Calculated properties

According to r²SCAN, CrFePt6 (P4/mmm) (remark: metallic, and in good metals electrons carry most of the heat) has a bulk over shear modulus of 2.56, a longitudinal sound speed of 4.51 km/s, a transverse sound speed of 2.29 km/s, a mean sound speed of 2.56 km/s, a Debye temperature of 311 K and a minimum lattice thermal conductivity of 0.84 W/(m K).
At the r²SCAN level, Ba3CaRu2O9 (P-3m1) shows a bulk over shear modulus of 1.69, a longitudinal sound speed of 6.13 km/s, a transverse sound speed of 3.53 km/s, a mean sound speed of 3.92 km/s, a Debye temperature of 484 K and a minimum lattice thermal conductivity of 1.3 W/(m K). In experiments on Ba3CaRu2O9 (P63/mmc), the Debye temperature is 360 K (polycrystal, calorimetric, heat capacity).
According to r²SCAN, YbAgGa2 (Pnma) (remark: metallic, and in good metals electrons carry most of the heat) has a bulk over shear modulus of 1.74, a longitudinal sound speed of 3.83 km/s, a transverse sound speed of 2.19 km/s, a mean sound speed of 2.43 km/s, a Debye temperature of 270 K and a minimum lattice thermal conductivity of 0.64 W/(m K).
According to r²SCAN, Fe13Ir3 (P4/mmm) (remark: metallic, and in good metals electrons carry most of the heat) has a bulk over shear modulus of 2.22, a longitudinal sound speed of 5.51 km/s, a transverse sound speed of 2.92 km/s, a mean sound speed of 3.27 km/s, a Debye temperature of 419 K and a minimum lattice thermal conductivity of 1.2 W/(m K).
According to r²SCAN, LaMoN3 (C2/c) has a bulk over shear modulus of 2.38, a longitudinal sound speed of 5.01 km/s, a transverse sound speed of 2.60 km/s, a mean sound speed of 2.91 km/s, a Debye temperature of 342 K and a minimum lattice thermal conductivity of 0.88 W/(m K).
At the r2SCAN+rVV10 level, C8H24F6N2Tc (R-3) shows a bulk over shear modulus of 3.52, a longitudinal sound speed of 3.79 km/s, a transverse sound speed of 1.72 km/s, a mean sound speed of 1.94 km/s, a Debye temperature of 283 K and a minimum lattice thermal conductivity of 0.96 W/(m K).
At the r²SCAN level, Sr2AgZn4Ga3 (P-4m2) (remark: metallic, and in good metals electrons carry most of the heat) shows a bulk over shear modulus of 2.16, a longitudinal sound speed of 3.97 km/s, a transverse sound speed of 2.13 km/s, a mean sound speed of 2.38 km/s, a Debye temperature of 258 K and a minimum lattice thermal conductivity of 0.61 W/(m K).
At the r²SCAN level, YbGaAl (P63/mmc) (remark: metallic, and in good metals electrons carry most of the heat) shows a bulk over shear modulus of 1.17, a longitudinal sound speed of 4.25 km/s, a transverse sound speed of 2.69 km/s, a mean sound speed of 2.96 km/s, a Debye temperature of 322 K and a minimum lattice thermal conductivity of 0.72 W/(m K).